Simulation summary

r2SCAN+U run on Ni4GdBa3Cs23F48 (P1) finished: calculated energy gap = 0.87 eV
r²SCAN run on VCr4CuS8(11-20) surface (P3m1) finished: electron work function = 5.37 eV
r2SCAN+rVV10 run on RuSi (P63/mmc) finished: calculated energy gap = 0.00 eV; vs lab value: RuSi (P213): band gap 0.31 eV (activated resistivity)
r²SCAN run on Ir24CoMn3 (R-3m) (remark: the magnetic order is undecided) finished: maximum magnetic moment on an individual atom = 3.47 Bohr magnetons, saturation magnetization = 0.00 T, Fermi-level spin polarization magnitude = 0.00 %, FM stabilisation energy against the most favourable competing order = -116 meV per magnetic atom